Computed values

gamma-GaSe [R3m], -1.6% biaxial strain in the (0001) plane
functional: PBE+D3(BJ)
unit cell dimension a: 3.719 Å
c lattice constant: 24.04 Å
mass density: 5.144 g/cm³
avg. NN distance r_NN: 2.457 Å
shortest Se–X distance (X in the first shell): 2.466 Å
longest Se bond length in the first coordination shell: 2.467 Å
measured: unstrained GaSe (phase not stated): density 5.03 g/cm³ (298 K); unstrained GaSe (γ, R3m): a = 3.747, c = 23.91 Å

InAlPSb [R3m], -1% biaxial strain in the (0001) plane
functional: PBEsol
computed band gap E_g: 0.15 eV

monoclinic HfO₂
functional: MS2
remark: doubtful: it includes the strain energy of another functional's geometry
ΔE_f: -3.71 eV/atom
measured: formation enthalpy -1113 kJ/mol (monoclinic, 298 K)

HfFeSe [#216], uniaxial strain ∥ [111]: +1.2%
functional: PET-OMAD-S (machine-learned potential)
average volume per atom: 15.9 Å³/atom

Cs₂Ba₂Cl₃Br₃ [#115], in the Cs₂Pb₂Cl₃Br₃ lattice
functional: PBE
avg. NN distance r_NN: 3.104 Å
mean distance d_avg of the 6 nearest atoms from the Ba site: 2.987 Å

InAl7N8 [P4/mmm]
functional: PBEsol
effective mass of electrons: 0.47 m₀

ScNbO₄ [#115]
functional: GW (G₀W₀@PBEsol)
computed band gap E_g: 3.13 eV
measured: ScNbO4 (P2/c): optical gap 4.8 eV (from a fit with excitons, not a Tauc plot, at room temperature, by diffuse reflectance, on a powder)

GaAl2PAs2 [P3m1], at 1 GPa
functional: WC
computed lowest direct band-gap energy E_dir: 1.361 eV